| crystal | symmetry | case | theory | remark | conduction-band effective mass [m₀] | measured |
|---|---|---|---|---|---|---|
| BAsH5Br | Cmc21 | - | rev-vdW-DF2 | doubtful: two programs disagree under rev-vdW-DF2 | 0.84 | - |
| C5H13Cl3N2Cd | P21 | fixed C5H13Cl3N2Zn cell | rVV10 | - | 1.35 | - |
| C2H5O3Re | P21/c | at 3 GPa | SG4 | doubtful | 4.57 | - |
| Zn3MgTe4 | P-4m2 | - | DFT-LDA | - | 0.10 | - |
| SrBaSbCl | R3m | - | TASK | - | 0.47 | - |
| AlAgSe2O8 | C2/m | external pressure of 2 GPa | TPSS | - | 0.45 | - |
| Ga6PAs5 | R3 | - | DFT (PBEsol) | - | 0.05 | - |
| InGaZnO4 | R3m | +3% shear strain between [11-20] and [1-100] | vdW-DF-C09 | - | 0.19 | unstrained InGaZnO4 (R-3m): electron mass 0.2 m_e (Seebeck coefficient against carrier density) |
| rhombohedral FeBiO3 | - | under +3.6% shear between [0001] and [11-20] | r2SCAN meta-GGA | - | 3.74 | - |
| HfAc2N2S2 | I4/mmm | under uniaxial strain of +3% in the [001] direction, other dimensions fixed | HSE06 hybrid DFT | - | 0.40 | - |
| ZnTe | Pnma | at 1 GPa | r2SCAN meta-GGA | - | 0.24 | ZnTe (cubic, F-43m) at ambient pressure: electron mass 0.122 m_e |
| Na3VTe4 | P-43m | - | r2SCAN meta-GGA | - | 2.74 | - |
| Cd2Zn2S2SeTe | Ama2 | - | LAK | - | 0.16 | - |
| PbCaK2Br6 | Fm-3m | - | MGGAC | - | 0.51 | - |
| InGe3O6H3 | R3m | - | vdW-DF-cx | - | 1.50 | - |
| LaAgF4 | P4/mmm | - | HSE06 hybrid DFT | - | 0.58 | - |
| CClSb | I4mm | - | r2SCAN+D3(BJ) | - | 0.97 | - |
| Ti3Pt3Ge2Si | Imm2 | -1.6% biaxial strain in the (001) plane | DFT (PBEsol) | doubtful | 0.48 | - |
| Li2TlGaSe4 | I-42m | +3% shear strain between [001] and [110] | DFT (PBEsol) | - | 0.12 | - |
| InGeTe3 | R-3 | - | PBEsol+D3(BJ) | - | 0.08 | - |
| Al3Ga2AsSb4 | Cm | under uniaxial strain of +1% in the [010] direction | DFT (PBEsol) | - | 0.05 | - |
| C30H20OS | P-1 | - | HSE06+D3(BJ) | - | 2.27 | - |
| LiCd2GaTe4 | I-42m | on the lattice of LiCd2InTe4 | HSE06 hybrid DFT | - | 0.15 | - |
| YLaSi2O7 | C2/c | C2-ordered, unlike-pair fraction 33% | WC | - | 0.59 | - |